Simulation summary

Task: estimate the PBE result for SrAl2TiO6 (space group Imm2) (at 3 GPa).
Answer: calculated direct band gap 2.080 eV

Task: estimate the HSE06@PBE result for a 2D slab of GeS.
Answer: calculated direct band gap 1.994 eV

Measurements on GaAs (F-43m) find a band gap of 1.4 eV (zincblende).
Task: estimate the HSE06@PBE result for GaAs.
Answer: calculated direct band gap 0.853 eV

Experiment gives NaCl (Fm-3m) a band gap of 8.5 eV (NaCl structure, approximate value).
Task: estimate the PBE0 result for rock-salt NaCl (space group Fm-3m).
Answer: calculated direct band gap 7.329 eV

Q: What does rVV10 give for ordered InGa0.5Al0.5S3 (space group P-6m2) (at 1 GPa)?
A: The calculated direct band gap is 0.434 eV.

Task: estimate the PBE+rVV10L result for LaYAl2O6 (space group I-42m).
Answer: calculated direct band gap 3.661 eV

Experiment gives GaAs0.5Sb0.5 (alloy, F-43m) a band gap of 0.81 eV.
Q: What does PBE0 give for CuAu-I-type GaAs0.5Sb0.5?
A: The calculated direct band gap is 1.121 eV.

In the lab, MgZn2O3 (alloy, P63mc) shows a band gap of 3.99 eV (film, optical transmission).
Q: What does LDA give for MgZn2O3 (space group Cm) (ε_biax = -1.6% in the (001) plane)?
A: The calculated direct band gap is 1.468 eV.

Q: What does PBE0 give for cubic GeTe (space group Fm-3m) (remark: doubtful: the step to a band edge, which was taken from another method's bands, may not hold here)?
A: The calculated direct band gap is 1.151 eV.

When unstrained MgBr2 (P-3m1) is measured, the band gap is 8.2 eV.
Q: What does HSE06@PBE give for CdI2-type MgBr2 (ε_biax = +0.5% in the (0001) plane)?
A: The calculated direct band gap is 5.482 eV.

Q: What does PBEsol give for ordered SnZr0.5Hf0.5O3 (space group P4/mmm)?
A: The calculated direct band gap is 1.708 eV.

Q: What does PBE give for Li2PdO2 (space group Immm) (ε_biax = +3% in the (100) plane)?
A: The calculated direct band gap is 1.611 eV.

Task: estimate the LDA result for tetragonal zircon BiVO4 (ε_biax = +2.4% in the (001) plane).
Answer: calculated direct band gap 2.851 eV

Q: What does PBE0@PBE give for ordered WSe1.75Te0.25 (space group P3m1) (ε_biax = +3% in the (0001) plane)?
A: The calculated direct band gap is 2.027 eV.

Q: What does PBE give for Ga3PO7 (space group R3m)?
A: The calculated direct band gap is 3.513 eV.

Task: estimate the HSE06@PBE result for NaAuBr2 (space group R-3m) (at 0.5 GPa).
Answer: calculated direct band gap 2.029 eV

Task: estimate the PBE+rVV10L result for ZrPtS4 (space group P2/m) (ε_biax = -3% in the (100) plane).
Answer: calculated direct band gap 0.698 eV

Task: estimate the r2SCAN result for a sheet of ScBiSe2Te.
Answer: calculated direct band gap 1.940 eV

Experiment gives unstrained Si3N4 (Fd-3m) a band gap of 4.85 eV (powder, soft X-ray emission and absorption).
Q: What does PBE0@PBE give for β-Si3N4 (ε_biax = +0.75% in the (11-20) plane)?
A: The calculated direct band gap is 6.638 eV.

Q: What does LDA give for ZrSiO4 (space group Cmmm) (on the lattice of TiSiO4)?
A: The calculated direct band gap is 1.335 eV.

Q: What does rVV10 give for ordered Sn0.75Ge0.25O (space group Cm)?
A: The calculated direct band gap is 1.682 eV.

Task: estimate the PBEsol result for Hf3Si3N8 (space group Imm2) (constrained to the Ge3Si3N8 lattice).
Answer: calculated direct band gap 1.279 eV

Q: What does PBE give for HfZrTi2O8 (space group Amm2)?
A: The calculated direct band gap is 2.443 eV.

As measured, BaZrO3 (Pm-3m) has a smallest direct gap of 4.89 eV (cubic perovskite, UV-visible transmittance).
Task: estimate the LDA result for cubic perovskite BaZrO3 (initialized in the P4mm phase).
Answer: calculated direct band gap 3.348 eV

When unstrained SnSe2 (CdI2 type, P-3m1) is measured, the smallest direct gap is 1.62 eV (single crystal, 300 K, forbidden direct transitions, optical absorption edge).
Q: What does GW (G0W0@PBE) give for 1T-SnSe2 (space group P-3m1) (-2.25% strain along the [0001] axis, no transverse cell relaxation)?
A: The calculated direct band gap is 1.140 eV.

Q: What does PBE give for HfZr2GeO8 (space group P-4m2)?
A: The calculated direct band gap is 1.060 eV.

Q: What does MS2 give for GeSi5 (space group P-6m2)?
A: The calculated direct band gap is 1.437 eV.

Task: estimate the PBEsol result for ordered Sc0.8In0.2N (space group R-3m) (ε_biax = -0.8% in the (0001) plane).
Answer: calculated direct band gap 1.294 eV

Q: What does HSE03 give for ordered MgS0.25Se0.5Te0.25 (space group P3m1)?
A: The calculated direct band gap is 2.327 eV.

Measurements on CdSnO3 (Pnma) find an optical gap of 3.0 eV (at an unstated temperature).
Task: estimate the PBEsol result for CdSnO3 (space group R32).
Answer: calculated direct band gap 0.497 eV

In experiments on Ga0.75Al0.25As (alloy, F-43m), the band gap is 1.81 eV (film, 300 K, direct, reflectivity).
Q: What does HSE06 give for ordered Ga0.75Al0.25As (space group Pm) (shear strain of +4.5% between the [001] and [100] directions)?
A: The calculated direct band gap is 1.139 eV.

Experiment gives SiO2 (P42/mnm) at ambient pressure an optical gap of 8.75 eV (single crystal, 290 K, optical absorption threshold).
Task: estimate the PBE0 result for stishovite (SiO2) (space group P42/mnm) (at 5 GPa).
Answer: calculated direct band gap 8.508 eV